With HSE06@PBE, we obtain for trigonal ZnBeS2 (No. 156) (+1% uniaxial strain along [0001]) a computed band gap of 4.17 eV.
Calculations on Li3Sb (Fm-3m) with r2SCAN yield a hole mass (harmonic mean over directions) of 0.303 m_e.
With PW91, we obtain for tetragonal TiSiN (No. 109) a density of states within about 0.2 eV of the Fermi level of 0.767 states/eV per atom.
Calculations on NbRu2Al (P4/mmm) with SevenNet-0 (machine-learned potential) (remark: without LO-TO splitting) yield a highest zone-center phonon of 312 cm⁻¹.
Calculations on zinc-blende AlP (F-43m) (-0.8% biaxial strain in the (110) plane) with LDA yield a lowest optical phonon at the zone centre (negative if imaginary) of 448.8 cm⁻¹.
With PET-OMAD-S (machine-learned potential), we obtain for CaCd2As2 (P-3m1) a volume of 23.5 Å³ per atom. Experiment gives it a volume of 23.99 Å³/atom (diffraction).
With MACE-MPA-0 (machine-learned potential), we obtain for tetragonal Al2GaScN4 (No. 111) a lowest optical phonon at the zone centre (negative if imaginary) of 194.2 cm⁻¹.
With LDA, we obtain for γ-CuTi (at 1.5 GPa) a density of states within about 0.2 eV of the Fermi level of 0.594 states/eV per atom and a mean Fermi velocity of 3.879 10⁵ m/s.